[MEAM (force field)] CoPt8 in I4/mmm, -0.75% biaxial strain in the (001) plane (remark: without LO-TO splitting): maximum zone-center phonon frequency (no LO-TO splitting) = 187 cm⁻¹
[BLYP] Sn6S3Te2Se in Cm (remark: doubtful: it relaxed to a cell whose proportions differ from the given one's by over 8%): hole eff. mass (directional harmonic avg.) = 0.484 m_0, mixing energy relative to Sn2STe and Sn2SSe in the Cm structure = 2.718 meV/atom
[vdW-DF3-opt2] Y2IrSi in Amm2: V/N = 22 Å³ per atom
[LDA] TaV3Pt4 in I4/mmm: density of states within about 0.4 eV of the Fermi energy = 0.826 states/eV per atom
[LDA] MgHfN2 in I41/amd: V/N = 11 Å³ per atom
[PBEsol] HgSe in P42/mnm: V/N = 30 Å³ per atom; vs measured: HgSe (F-43m): volume 28.15 Å³/atom (diffraction)
[PBEsol] Pb3STeSe in C2/m: arithmetic mean of the Voigt and Reuss shear moduli = 28.23 GPa, polycrystalline Young's modulus (Hill) = 71.59 GPa, Γ-point frequency of the computational cell's topmost phonon branch = 187.6 cm⁻¹, mixing energy relative to Pb3STe2 and Pb3SSe2 in the P-3m1 structure = 13.07 meV/atom, Poisson's ratio νH in the Hill approximation = 0.268, vL (polycrystal) = 3.296 km s⁻¹
[PBEsol] HfNi2P2 in I4/mmm (remark: without LO-TO splitting): maximum zone-center phonon frequency (no LO-TO splitting) = 479 cm⁻¹
[PET-OMat-S (machine-learned potential)] MnCo2Ga3 in P4/mmm: arithmetic mean of the Voigt and Reuss shear moduli = 65.67 GPa, polycrystalline Young's modulus (Hill) = 170.8 GPa, second-order elastic constant C11 = 238.5 GPa, second-order elastic constant C12 = 82.79 GPa, second-order elastic constant C13 = 120.6 GPa, second-order elastic constant C33 = 167.9 GPa
[PBEsol] Ta3Ni2 in I4/mmm: second-order elastic constant C33 = 293.2 GPa, second-order elastic constant C44 = 102.1 GPa, Poisson's ratio νH in the Hill approximation = 0.370
[PBEsol] HgZn3Se4 in P3m1: B0 = 60 GPa
[PET-MAD-S 1.6 (machine-learned potential)] InGa2Al2N5 in Cm: arithmetic mean of the Voigt and Reuss shear moduli = 105.0 GPa, polycrystalline Young's modulus (Hill) = 265.4 GPa, Γ-point frequency of the computational cell's topmost phonon branch = 756.3 cm⁻¹, mixing energy relative to Ga3Al2N5 and In3Al2N5 in the Imm2 structure = 17.99 meV/atom, Poisson's ratio νH in the Hill approximation = 0.264, Vickers hardness predicted by an empirical model = 15.86 GPa